DFT results

1. Ir6ScBaSi4 [P6/mmm, no. 191]: RPBE theoretical Eg 0.00 eV
2. TaTiBa2O6 [P4/mmm, no. 123]: DFT (PBE) density of states N(E) averaged over approximately EF ± 0.2 eV 0.248 states/eV per atom, spin polarization near the Fermi level 7.59 %
3. CuMgPI [R3m, no. 160]: PBE+D3(BJ) density of states N(E) averaged over approximately EF ± 0.2 eV 0.656 states/eV per atom, Fermi velocity averaged over the Fermi surface 3.183 10⁵ m/s, spin polarization near the Fermi level -25.30 %, maximum spin magnetic moment on a single atom 0.067 Bohr magnetons
4. MoTa [Cmmm, no. 65]: EAM (force field) bulk modulus 232 GPa
5. cubic barium titanium oxide, (111) in-plane biaxial strain of -2%: DFT (PBEsol) theoretical Eg 1.71 eV; vs observed: unstrained BaTiO3 (Pm-3m): band gap 3.41 eV (thermal gap from high-temperature equilibrium conductivity (above 600 C), conductivity minimum vs PO2)
6. Mn2Co2Fe [I4/mmm, no. 139]: DFT (PBE) atomic volume 10.7 Å³/atom
7. NiMo3Ti2 [P3m1, no. 156]: DFT (PBEsol) a 2.728 Å, c-axis length 13.88 Å, ρ 8.208 g cm⁻³, avg. NN distance rNN 2.657 Å, minimum first-shell distance around Mo 2.634 Å, longest Mo bond length in the first coordination shell 2.918 Å
8. Ti3MgSr4O10 [I-4m2, no. 119]: MACE-MPA-0 (machine-learned potential) atomic volume 13.7 Å³/atom
9. Fe2PtPd [Cmmm]: EAM (force field) lowest optical-branch frequency at the BZ center (negative for an imaginary mode) 52.04 cm⁻¹
10. ZnS [P63mc], started as P63mc: PET-OMat-S (machine-learned potential) atomic volume 20.2 Å³/atom; vs observed: volume 19.78 Å³/atom (16-layer polytype, diffraction)
11. delafossite AlAuO2 [R-3m, no. 166], external pressure of 6 GPa: revPBE+D3(BJ) atomic volume 10.5 Å³/atom
12. SrZrN2 [R-3m]: DFT (PBEsol) elastic modulus C33 344.6 GPa, elastic modulus C44 107.8 GPa, VRH Poisson's ratio 0.210, polycrystalline longitudinal elastic wave velocity vl 7.282 km s⁻¹, transverse acoustic velocity vT in polycrystalline form 4.409 km s⁻¹, Debye temperature from elastic wave velocities 597.9 K
13. V3TiO8 [Pmmm, no. 47]: DFT (PBE) net magnetization 0.25 μ_B/atom
14. Al3Co [Pm-3m, no. 221], uniaxially strained by -1.2% along [111]: DFT (PBEsol) a 3.756 Å, ρ 4.383 g cm⁻³, avg. NN distance rNN 2.643 Å, minimum first-shell distance around Co 2.643 Å, longest Co bond length in the first coordination shell 2.670 Å, mean transverse normal strain 0.338 %
15. B5AlN5P [P3m1, no. 156]: DFT (PBEsol) density of states N(E) averaged over approximately EF ± 0.4 eV 0.039 states/eV per atom
16. SnSe (tin(II) selenide) [Cmcm, no. 63], uniaxially strained by -0.5% along [100]: rVV10 (remark: doubtful) electron band mass 0.22 m_0
17. NbTl3Se4 [I-43m, no. 217], (110) in-plane biaxial strain of +1%: DFT (PBE) strain-induced change in total energy 0.414 meV atom⁻¹, half-trace of the in-plane stress tensor (compression negative) 0.231 GPa
18. Sn11Ga [Cm, no. 8]: DFT-LDA density of states N(E) averaged over approximately EF ± 0.4 eV 0.434 states/eV per atom
19. SnGeSi4N8 [Pm, no. 6], (001) in-plane biaxial strain of +1.5%: DFT (PBE) orientationally averaged effective hole mass (harmonic average) 1.232 m_0, strain-induced change in total energy 5.234 meV atom⁻¹, half-trace of the in-plane stress tensor (compression negative) 4.767 GPa
20. TaZrSiGe [Pmm2, no. 25], external pressure of 16 GPa: r2SCAN meta-GGA density of states N(E) averaged over approximately EF ± 0.2 eV 0.381 states/eV per atom
21. Cs2NaInCl6 [Fm-3m]: optB88-vdW atomic volume 29.5 Å³/atom
22. SnNiAg2 [P4/nmm, no. 129], (110) in-plane biaxial strain of +2%: DFT (PBEsol) density of states N(E) averaged over approximately EF ± 0.2 eV 0.484 states/eV per atom, half-trace of the in-plane stress tensor (compression negative) 2.587 GPa
23. CdHgSe2 [P3m1]: Stillinger-Weber (force field) elastic modulus C44 22.25 GPa, VRH Poisson's ratio 0.297, polycrystalline longitudinal elastic wave velocity vl 3.492 km s⁻¹, transverse acoustic velocity vT in polycrystalline form 1.875 km s⁻¹, Debye temperature from elastic wave velocities 205.5 K
24. ordered NaBr0.75Cl0.25 [Pm-3m, no. 221], (001) in-plane biaxial strain of +2%: r2SCAN meta-GGA theoretical lowest direct band-gap energy E_dir 5.110 eV